BaHgSnS4 (Ama2): theory against experiment

Band gap: calculated: DD-RSH-CAM with spin-orbit coupling 3.51 eV; DFT-PBE 1.83 eV; GW (G0W0 from r2SCAN) 3.22 eV; DFT (r2SCAN) 2.32 eV; r2SCAN+rVV10 2.30 eV; hybrid DFT (HSE06) 2.92 eV; evGW0 3.39 eV | experiment: 2.77 eV (powder)